Computed values

According to r²SCAN, MoVN$_{2}$ (P-6m2, hexagonal) (on the lattice of NbVN2) has a density of electronic states g(E) within roughly 0.2 eV on either side of the Fermi level of 0.445 states/eV per atom, an average Fermi velocity of 3.458 10⁵ m/s, a Drude plasma energy ħω_p averaged over directions of 4.154 eV, a bare in-plane plasma frequency ω$_{p}$,ab of 5.016 eV, a Drude plasma energy ħω_p along the c axis of 1.197 eV and a directionally averaged resistivity–mean free path product of 12.04 10⁻¹⁶ Ω m².
At the PBEsol level, rutile osmium(IV) oxide (remark: without LO-TO splitting) shows a highest phonon wavenumber at q = 0 (without LO–TO splitting) of 740 cm⁻¹. Experimentally, it has a highest zone-centre phonon of 726 cm⁻¹ (single crystal, polarized Raman).